Simulation summary

We ran DFT-PBEsol on Al5AsGa2P6 (R3m, #160) and found that its computed lowest direct band-gap energy E_dir is 1.672 eV. When ordered GeS0.25Te0.75 (R3m, #160) ((0001) biaxial strain, ε = -0.5%) is calculated with rSCAN, the computed lowest direct band-gap energy E_dir is 0.338 eV. When HLi2PS4 (P1, #1) (under uniaxial strain of -3% in the [100] direction) is calculated with hybrid DFT (HSE06), the computed lowest direct band-gap energy E_dir is 3.763 eV, the strain energy is 1.282 meV per atom and the tension-positive uniaxial stress is -0.668 GPa. We ran DFT-PBEsol on MgS3Te3Zn5 (P3m1, #156) (under uniaxial strain of +1.5% in the [11-20] direction) and found that its computed lowest direct band-gap energy E_dir is 0.388 eV. When CdPb2S4Sn (R-3m, #166) (cell parameters taken from Pb2CdSnSe4) is calculated with hybrid DFT (HSE06), the computed lowest direct band-gap energy E_dir is 1.057 eV. When AlGaO7Zn4 (P6_3/mmc, #194) ((0001)-plane biaxial strain: +3%, cell clamped out of plane) is calculated with hybrid DFT (HSE06), the computed lowest direct band-gap energy E_dir is 2.892 eV. When ordered Ge0.4Sn0.6S1.2Se0.8 (P3m1, #156) is calculated with r²SCAN+D3(BJ), the computed lowest direct band-gap energy E_dir is 0.976 eV. When C8H20AuF6N4P (C2/m) (at 4 GPa) is calculated with r²SCAN-L (remark: doubtful: the k-points may have missed a band edge, or a crossing of bands), the computed lowest direct band-gap energy E_dir is 3.667 eV. When HfKO6TiY (F-43m, #216) (cell parameters taken from KLaHfTiO6) is calculated with QSGW, the computed lowest direct band-gap energy E_dir is 4.808 eV. We ran evGW@r²SCAN on MgO4Sr3 (Pm-3m, #221) and found that its computed lowest direct band-gap energy E_dir is 4.655 eV. We ran M06-2X on GaInS3 (P6_1, #169) and found that its computed lowest direct band-gap energy E_dir is 5.766 eV. When it is measured, the band gap is 2.73 eV (imaging spectroscopic ellipsometry). We ran r²SCAN0 on CN6O (Pnma, #62) ((001) biaxial strain, ε = +0.75%) and found that its computed lowest direct band-gap energy E_dir is 5.851 eV. We ran hybrid DFT (HSE06) on PtS2Se2Ti (P-3m1, #164) and found that its computed lowest direct band-gap energy E_dir is 0.452 eV. We ran r²SCAN+SOC on BiCu2LaO2Se2 (P4mm, #99) and found that its computed lowest direct band-gap energy E_dir is 0.453 eV. When 15R-zinc sulphide (under uniaxial strain of -1.5% in the [0001] direction) is calculated with hybrid DFT (HSE06), the computed lowest direct band-gap energy E_dir is 3.367 eV, the harmonic mean of the directional hole effective masses is 0.457 m0, the strain energy is 1.841 meV per atom and the tension-positive uniaxial stress is -2.000 GPa. Experimentally, unstrained ZnS (phase not stated) has a hole mass of 0.58 m_e. Experimentally, unstrained ZnS (zincblende, F-43m) has a band gap of 3.66 eV (300 K, direct). We ran HSE06@PBE on aluminum tetraoxycarbide (Cmc2_1, #36) (under uniaxial strain of +0.5% in the [001] direction) and found that its computed lowest direct band-gap energy E_dir is 5.269 eV. We ran DD-RSH-CAM on O6ScTaZr (P4_2nm, #102) (+1.5% shear deformation between [001] and [110]) and found that its computed lowest direct band-gap energy E_dir is 5.985 eV. We ran HSE06+D3 on ordered InTeCl0.5Br0.5 (Cm, #8) and found that its computed lowest direct band-gap energy E_dir is 2.440 eV and its harmonic mean of the directional hole effective masses is 0.978 m0. We ran HSE06+D3(BJ) on BCl5H3NPbSi (P2_1/m, #11) and found that its computed lowest direct band-gap energy E_dir is 5.904 eV and its harmonic mean of the directional hole effective masses is 3.072 m0. When Ge5Mg2O8Zn (P4mm, #99) is calculated with B3LYP, the computed lowest direct band-gap energy E_dir is 2.439 eV and the optical transition energy (median) is 7.482 eV. We ran DFT (LDA) on ordered CsK0.5Rb0.5Te3 (Cm, #8) and found that its computed lowest direct band-gap energy E_dir is 0.714 eV. We ran r²SCAN0 on AlGeO6Ta (P4_2nm, #102) (under uniaxial strain of +2% in the [001] direction) and found that its computed lowest direct band-gap energy E_dir is 4.747 eV. We ran hybrid DFT (HSE06) on silver pyrosilicate (C2/m, #12) and found that its computed lowest direct band-gap energy E_dir is 1.458 eV. We ran hybrid DFT (HSE06) on vacancy-ordered double perovskite Br6Rb2Se (uniaxial strain ∥ [111]: +2.4%, transverse dimensions constant) and found that its computed lowest direct band-gap energy E_dir is 2.933 eV, its harmonic mean of the directional hole effective masses is 1.969 m0, its strain energy is 0.849 meV per atom and its tension-positive uniaxial stress is 0.371 GPa.